DFT results

[PBE0@PBE] K2TaNbO6 (Imm2, No. 44): computed bandgap energy = 4.66 eV; vs expt.: KTa0.5Nb0.5O3 (alloy): band gap 3.6 eV
[SevenNet-0 (machine-learned potential)] rock-salt ZnO (Fm-3m), neutral Zn vacancy, 54-atom cell, O-rich: energy of formation = 0.31 eV
[PBE] CsScMoWO8 (P3m1, No. 156): G_VRH = 15.07 GPa, Young's modulus (Voigt–Reuss–Hill average) = 37.06 GPa, maximum zone-centre vibrational frequency of the computational cell = 976.3 cm⁻¹, mixing energy relative to CsScMo2O8 and CsScW2O8 in the P-3m1 structure = 0.034 meV per atom, VRH Poisson's ratio = 0.230, longitudinal wave speed c_L in a polycrystal = 3.342 km/s
[PET-MAD-S 1.6+D3(BJ) (machine-learned potential)] La3AgSiS7 (P6_3, No. 173): atomic volume = 22.5 Å³ per atom; vs expt.: volume 22.67 Å³/atom (293 K, diffraction)
[rev-vdW-DF2] 3R-GaSe, sheet, number of layers: 4 (remark: doubtful): conduction band minimum below the vacuum level = 4.46 eV; vs expt.: GaSe (phase not stated): electron affinity 3.35 eV
[PBE] β-Sn3N4 (P63/m), (0001) surface, 3.4 Å film: computed lowest direct band-gap energy E_dir = 1.343 eV; vs expt.: bulk Sn3N4 (γ, spinel, Fd-3m): band gap 1.55 eV
[r²SCAN] rock-salt AgCl (Fm-3m), (001) surface, 5.4 Å film (remark: doubtful: it includes the strain energy of another functional's geometry): surface energy σ = 0.17 J/m^2
[PBE] PtZnGa8(010) surface (C222, No. 21), thickness t = 11.5 Å: surface energy σ = 0.59 J/m^2